Simulation summary

Formula & Symmetry & Functional & Remark & Result & experimental value \\
\hline
Heusler MnNi$_2$Sb & - & hybrid DFT (HSE06) & - & magnetic moment 1.1 μ_B/atom & saturation moment per atom 0.8175 μB (low-temperature magnetization) \\
GeSnC$_3$ & R$\bar{3}$m, #166 & r2SCAN+rVV10 & - & ρ$_{calc}$ 6.029 g/cm^3; average nearest-neighbor distance ⟨d$_{NN}$⟩ 1.795 Å; a 3.280 Å; cell parameter along the c axis 40.32 Å; average nearest-neighbor distance at the 3-coordinate Sn site 2.090 Å & - \\
Na$_2$ScInBr$_6$ & R3, #146 & DFT (r2SCAN) & - & frequency of the lowest Γ-point optical mode (negative values denote imaginary frequencies) 37.32 cm-1; average electronic part of the relative permittivity 3.680; long-wavelength index of refraction (isotropic average) 1.918 & - \\
BiZn$_{4}$CsAs$_{2}$ & P4/mmm & PET-OMAD-S (machine-learned potential) & without LO-TO splitting & highest phonon wavenumber at q = 0 (without LO–TO splitting) 222 cm-1 & - \\